crystal  space group  method  remark  result  experiment
AgRh(CO3)2  P6_3/m  r²SCAN+D4  -  magnetization M 0.0 μB/atom  -
KScSe2  R-3m  r²SCAN+rVV10  -  electron large-polaron effective mass 1.002 m_e; Fröhlich αe 1.71; large electron polaron binding energy 57.3 meV; Fröhlich coupling constant for holes 1.48; large hole polaron binding energy 49.0 meV; average LO phonon energy 33 meV  -
Hf3CON  Imm2  DFT-PBE  -  formation energy per atom -1.7 eV per atom  -
Ca4Mg3H14  P-62m  r²SCAN+rVV10  -  formation energy per atom -0.5 eV per atom  -
LiLaSe2  I41/amd  r²SCAN+rVV10  -  atomic volume 26 Å^3/atom  -
Li2GeTeO6  R3  a calculation of effective masses (r²SCAN on HSE06's structure, without spin-orbit coupling)  -  direction-averaged hole mass 6.32 m_e; DOS effective mass of electrons mde 0.55 m_e; effective electron mass mn* in the direction of lowest mass 0.49 m_e; heaviest principal electron mass 0.75 m_e; CB to CB+1 separation ΔE at the CBM k-point 3.21 eV; valence-band DOS effective mass 19.39 m_e  -
CaHfRu6B4  Pmmm  DFT-r2SCAN  -  width of the hyperbolic energy window 0.00 eV; chroma C* 7; L* value 73; CIELAB a* 7; b* 1; minimum ħω_p over polarizations 2.92 eV  -
Ti2TaMo4  R-3m  r²SCAN, from the optical spectrum  -  Drude plasma frequency 5.21 eV  -
CdGa2Se4  R-3m  r²SCAN+D4  -  atomic volume 25 Å^3/atom  CdGa2Se4 (I-4): volume 25.28 Å³/atom (diffraction)
ScCBr  C2/m  r²SCAN+rVV10  -  magnetization M 0.0 μB/atom  -
LiRuAl2  P4/mmm  DFT-r2SCAN  -  atomic volume 14 Å^3/atom  -
HgScGaI6  P312  r²SCAN+rVV10  -  atomic volume 38 Å^3/atom  -
RbCu2Br3  Cmcm  r²SCAN, of the electrons alone  -  linear birefringence 0.065; optical index n 1.894  -
K2W4O13  C2  DFT-r2SCAN  -  largest squared coupling factor of the longitudinal thickness mode 48.7 %; maximum longitudinal piezoelectric strain coefficient 33.5 pC/N; maximum longitudinal piezoelectric constant e33 4.40 C m⁻²; maximum effective transverse piezoelectric coefficient e31,f 1.76 C m⁻²; highest longitudinal piezoelectric g constant 120.9 mV m/N; max. harvester FoM e31,f²/ε 12.8 GPa  -
LiPbLaSe3  Imm2  DFT-r2SCAN  -  high-frequency relative permittivity 8.24  -
layered LiCoO2  R-3m  r²SCAN+U  -  atomic volume 8 Å^3/atom  volume 8.04 Å³/atom (298 K, diffraction)
BeUO4  I4_1/amd  DD-r²SCANH with spin-orbit coupling  -  offset of the lowest direct gap above the band gap computed with DD-r²SCANH 0.00 eV  -
Ti3InH  Pm-3m  DFT-r2SCAN  the magnetic order is undecided  highest magnetic moment on any atom 0.22 μB; Js 0.01 T; modulus of the electron spin polarization P(EF) 3 %; ferromagnetic stabilization energy relative to the lowest competing magnetic order 1 meV per magnetic atom  -
SnSiP  P-3m1  DFT-r2SCAN  -  Fermi velocity (RMS average) 8.34 10⁵ m/s; difference between the maximum and minimum plasma frequencies (r2SCAN) 4.70 eV  -
Tl2HgSnTe4  I-42m  r²SCAN, of the electrons alone, at long wavelengths  -  linear birefringence 0.295; optical index n 3.710  -
ScRh2Tl  Fm-3m  DFT-r2SCAN  -  atomic volume 17 Å^3/atom  -
MgBeCl4  I-4  r²SCAN+rVV10  -  crystal density 2.06 g/cm^3; E_compound − E_competing phases 63 meV/atom; atomization energy per atom 3.73 eV per atom  -
BaSb2O6  P-31m  DFT-r2SCAN  -  ion-clamped dielectric constant (r²SCAN) 3.24  -
LiAgI2  P4/mmm  DFT-HSE06  -  calculated smallest direct gap 3.20 eV  -